DFT results

When SnO2 (P42/mnm) is measured, the band gap is 3.6 eV (bulk). Calculations on rutile SnO2 (P42/mnm) with HSE06 yield a calculated widest gap near the Fermi level of 2.860 eV and a calculated gap between filled and empty levels of 2.860 eV.
Calculations on neutral antisite antimony on the tellurium sublattice (6-fold site) in a sheet of ordered BiSbSe1.5Te1.5 (supercell of 20 atoms) with TASK (remark: doubtful) yield a calculated widest gap near the Fermi level of 0.369 eV.
As measured, undoped CdS (hexagonal, P63mc) has a band gap of 2.42 eV. Calculations on P substituting for S (site 3 of 3) in CdS (R3m) (1 in 12) with sX-LDA (remark: doubtful: a hybrid seldom loses a moment, so this one has probably kept a false state from its start) yield a calculated widest gap near the Fermi level of 1.373 eV, a calculated gap between filled and empty levels of 0.000 eV, a net spin moment of the cell of 0.000 μB and a largest spin moment on one atom of 0.000 μB.
With HSE06, we obtain for Zn substituting for Ag in MgAg2SiTe4 (I-42m) (1 in 8) a calculated widest gap near the Fermi level of 1.204 eV and a calculated gap between filled and empty levels of 0.000 eV.
With HSE06, we obtain for a neutral Ge vacancy (next to 2 S, 3 Se and 1 Te) in Ge3SSeTe (P1) (36-atom cell) a calculated widest gap near the Fermi level of 0.677 eV and a calculated gap between filled and empty levels of 0.000 eV.
Calculations on bromine substituting for selenium (site 1 of 8) in ordered Cd0.875Zn0.125Se (Cm, no. 8) (1/16 substitution) with SOGGA yield a calculated widest gap near the Fermi level of 0.423 eV and a calculated gap between filled and empty levels of 0.000 eV.
With r2SCAN+D3(BJ), we obtain for Pt6Pd6S23Cl (Cm, no. 8) a calculated widest gap near the Fermi level of 0.453 eV and a calculated gap between filled and empty levels of 0.134 eV.
In experiments on undoped LuPO4 (I41/amd), the band gap is 8.27 eV (approximate value). With HSE06, we obtain for indium substituting for lutetium in scheelite lutetium phosphate (1/4 substitution) a calculated widest gap near the Fermi level of 5.189 eV and a calculated gap between filled and empty levels of 5.189 eV.
Calculations on tin substituting for lead in PbCd2Te3 (Pmn2_1, no. 31) (1/4 substitution) with HISS yield a calculated widest gap near the Fermi level of 1.913 eV and a calculated gap between filled and empty levels of 1.913 eV.
With HSE06, we obtain for platinum substituting for iridium in CuIrS2 (P2_1/m, no. 11) (1/8 substitution) (remark: doubtful) a calculated widest gap near the Fermi level of 1.255 eV and a calculated gap between filled and empty levels of 0.000 eV.
With HSE06, we obtain for a sheet of thorium nitride iodide (ThNI) a calculated widest gap near the Fermi level of 3.947 eV and a calculated gap between filled and empty levels of 3.947 eV.
With r²SCAN, we obtain for the neutral oxygen vacancy (site 2 of 5) in BaUSi2O8 (Cmcm, no. 63) (supercell of 24 atoms) a calculated widest gap near the Fermi level of 1.647 eV and a calculated gap between filled and empty levels of 0.000 eV.
With HSE06, we obtain for nitrogen substituting for oxygen (next to 1 Cd and 3 Zn) in ordered Mg0.5Cd0.25Zn0.25O (P3m1, no. 156) (1/16 substitution) a calculated widest gap near the Fermi level of 2.170 eV and a calculated gap between filled and empty levels of 0.000 eV.
In experiments on undoped LaVO4 (monoclinic monazite, P21/c), the band gap is 3.5 eV (powder). With PBEsol+U, we obtain for Sr substituting for V in tetragonal LaVO4 (I41/amd) (1 in 6) a calculated widest gap near the Fermi level of 2.131 eV and a calculated gap between filled and empty levels of 0.000 eV.
With LDA+U, we obtain for BaCu2O2 (I4_1/amd, no. 141) a calculated widest gap near the Fermi level of 1.644 eV and a calculated gap between filled and empty levels of 1.644 eV.
Experiment gives undoped BeSe (F-43m) a band gap of 4.2 eV. With HSE06+D3(BJ), we obtain for antimony substituting for selenium in beryllium selenide (BeSe) (P4/nmm, no. 129) (1/16 substitution) (remark: doubtful: a hybrid seldom loses a moment, so this one has probably kept a false state from its start) a calculated widest gap near the Fermi level of 2.618 eV, a calculated gap between filled and empty levels of 0.000 eV, a net spin moment of the cell of 0.000 μB and a largest spin moment on one atom of 0.000 μB.
In experiments on In0.5Al0.5P (alloy, F-43m), the smallest direct gap is 2.69 eV (film, 5 K). With HSE06, we obtain for a neutral aluminum self-interstitial in ordered In0.5Al0.5P (Aem2, no. 39) (supercell of 32 atoms) a calculated widest gap near the Fermi level of 0.952 eV and a calculated gap between filled and empty levels of 0.000 eV.
In the lab, undoped CuBS2 (I-42d) shows a band gap of 3.61 eV (powder, UV-Vis diffuse reflectance). With DD-r2SCANH, we obtain for Rh substituting for Cu in CuBS2 (I-42d) (1 in 8) (remark: doubtful) a calculated widest gap near the Fermi level of 1.128 eV.
Measurements on undoped Cu2O (cuprite, Pn-3m) find a band gap of 2.17 eV. With LDA, we obtain for tellurium substituting for copper in cuprous oxide (Cu2O) (Pn-3m, no. 224) (1/16 substitution) a calculated widest gap near the Fermi level of 0.206 eV and a calculated gap between filled and empty levels of 0.000 eV.
Calculations on a neutral Rb-on-K antisite in RbK2IrH6 (Fm-3m) (30-atom cell) with HSE06 yield a calculated widest gap near the Fermi level of 4.687 eV and a calculated gap between filled and empty levels of 4.687 eV.
Experimentally, undoped ZnMoO4 (P2/c) has a band gap of 3.17 eV (powder, diffuse reflectance). Calculations on vanadium substituting for zinc in wolframite-type zinc molybdate (1/4 substitution) with HSE06 yield a calculated widest gap near the Fermi level of 2.323 eV, a calculated gap between filled and empty levels of 0.659 eV, a net spin moment of the cell of 3 μB and a largest spin moment on one atom of 2.021 μB.
Calculations on Sn substituting for Si in ZnIn2SiO6 (R-3) (1 in 4) with GW (G₀W₀@HSE06) yield a calculated widest gap near the Fermi level of 3.489 eV and a calculated gap between filled and empty levels of 3.489 eV.
With r2SCANh, we obtain for lutetium substituting for barium in 2H-barium nickelate (1/6 substitution) a calculated widest gap near the Fermi level of 2.239 eV, a calculated gap between filled and empty levels of 2.239 eV, a net spin moment of the cell of 1 μB and a largest spin moment on one atom of 0.888 μB.
As measured, undoped Cu2CdSnSe4 (tetragonal, I-42m) has a band gap of 0.89 eV. With HSE06, we obtain for S substituting for Se in stannite Cu2CdSnSe4 (I-42m) (1 in 16) (remark: doubtful) a calculated widest gap near the Fermi level of 0.650 eV.